| Crystal | Space group | Case | Functional | Remark | Result | experimental value |
|---|---|---|---|---|---|---|
| YTaO4 | P-4m2 | - | HSEsol | - | computed VBM–CBM gap 3.8 eV | YTaO4 (phase not stated): optical gap 5.2 eV (luminescence excitation spectrum) |
| AuFe6Pt | P4/mmm, No. 123 | -0.75% uniaxial strain parallel to [110] | GGA-PBEsol | - | N(E) within ~0.2 eV of EF 0.993 states/eV per atom; spin polarization P close to the Fermi level -58.79 %; max. atomic spin moment ms 2.655 μ_B; E_strained − E_unstrained 0.445 meV atom⁻¹; uniaxial stress σ (positive in tension) -1.436 GPa | - |
| AlGaN4Y2 | P3m1, No. 156 | at 3 gigapascals | GGA-PBE | - | reciprocal of the direction-averaged inverse hole effective mass 2.582 m_e | - |
| Hf2InKSe6 | Amm2, No. 38 | - | GGA-PBEsol | - | crystallographic density Dx 5.834 g/cm^3; mean nearest-neighbour distance 2.690 Å; a 10.11 Å; b-axis lattice constant 7.449 Å; c-axis lattice parameter 7.447 Å; In-site bond length averaged over the 5 nearest neighbours 2.810 Å | - |
| Cu2SnS3 | Cm | -2% uniaxial strain along [100] | SevenNet-l3i5 (machine-learned potential) | - | volume 21 Å^3/atom | unstrained Cu2SnS3 (Cc): volume 20.06 Å³/atom (293 K, diffraction) |
| LaLi3Mn2 | P6/mmm, No. 191 | - | GGA-PBE | - | N(E) within ~0.4 eV of EF 0.759 states/eV per atom; max. atomic spin moment ms 3.568 μ_B | - |
| 18H-carborundum | P3m1, No. 156 | - | LDA | - | volume 10 Å^3/atom | SiC (27-layer polytype, R3m): volume 10.34 Å³/atom (diffraction) |
| fluorite-type PtSn2 | Fm-3m, No. 225 | - | GGA-PBEsol | - | a 6.457 Å; crystallographic density Dx 10.67 g/cm^3; mean nearest-neighbour distance 2.796 Å | a = 6.43 Å (fluorite type (C1), 298 K) |
| Sr2HfSiO6 | P4/mmm | at 5 GPa | GGA-PBEsol | doubtful | reciprocal of the direction-averaged inverse hole effective mass 1.229 m_e | - |
| Hf2NbN3 | Immm | - | GGA-PBEsol | - | volume 11 Å^3/atom | - |
| LiBaAs | P-6m2 | - | MACE-MPA-0 (machine-learned potential) | - | ΔEf -1.0 eV atom⁻¹ | - |
| NaCl-type scandium monoantimonide | - | - | GGA-PBE | - | elastic constant C44 23.78 GPa; Poisson's ratio (Voigt–Reuss–Hill average) 0.271; polycrystalline longitudinal sound velocity 4.582 km/s; polycrystalline shear wave velocity 2.570 km/s; θD from elastic constants 289.1 K | - |
| CdHfSi2O7 | C2 | -2.4% biaxial strain in the (100) plane, other dimensions held | PET-OMat-S (machine-learned potential) | - | E_strained − E_unstrained 15.39 meV atom⁻¹; average in-plane stress (tensile positive) -8.523 GPa | - |
| cubic perovskite monostrontium ruthenate | - | at 5 gigapascals | MACE-MPA-0 (machine-learned potential) | - | volume 12 Å^3/atom | SrRuO3 (Pnma) at ambient pressure: volume 12.08 Å³/atom (diffraction) |
| Sr3Ru2S7 | C2/m | at 1 GPa | GGA-PBEsol | - | N(E) within ~0.4 eV of EF 0.516 states/eV per atom | - |
| wurtzite ZnTe | P63mc | - | GGA-PBEsol | - | lowest zone-center optical phonon frequency (negative if imaginary) 44.39 cm^-1 | - |
| MnNi6Pt | Fm-3m, No. 225 | biaxial ε∥ = -1.2%, (111) plane | GGA-PBEsol | - | volume 11 Å^3/atom | - |
| N3W4 | I4/mmm, No. 139 | at 4 gigapascals | r²SCAN | - | volume 11 Å^3/atom | - |
| Ba2FeMoSe6 | I4/m, No. 87 | - | AM05 | doubtful | net magnetic moment μ 0.2 μB per atom | - |
| SSeZn2 | P63mc, No. 186 | - | PET-OMat-S (machine-learned potential) | without LO-TO splitting | highest Γ-point phonon frequency 316 cm^-1 | - |
| KLiTe | P4/nmm | -1.5% biaxial strain in the (001) plane | GGA-PBEsol | without LO-TO splitting | highest Γ-point phonon frequency 340 cm^-1 | - |
| C2FSc3 | P-3m1, No. 164 | ordered P-3m1 structure with 17% unlike-atom pairs | LDA | doubtful: it includes the strain energy of another functional's geometry | total energy with respect to the P-3m1 configuration with 33% unlike-atom pairs 311.1 meV atom⁻¹ | - |
| HfO7Sr3Ti | I4mm, No. 107 | -0.75% uniaxial strain parallel to [001] | MACE-MPA-0 (machine-learned potential) | - | volume 14 Å^3/atom | - |
| CuC5N3H4S | P21, No. 4 | at 4 gigapascals | r²SCAN+D3(BJ) | - | a 3.483 Å; b-axis lattice constant 10.23 Å; c-axis lattice parameter 7.824 Å; crystallographic density Dx 2.458 g/cm^3; mean nearest-neighbour distance 1.224 Å; shortest S–X distance (X in the first shell) 1.625 Å | - |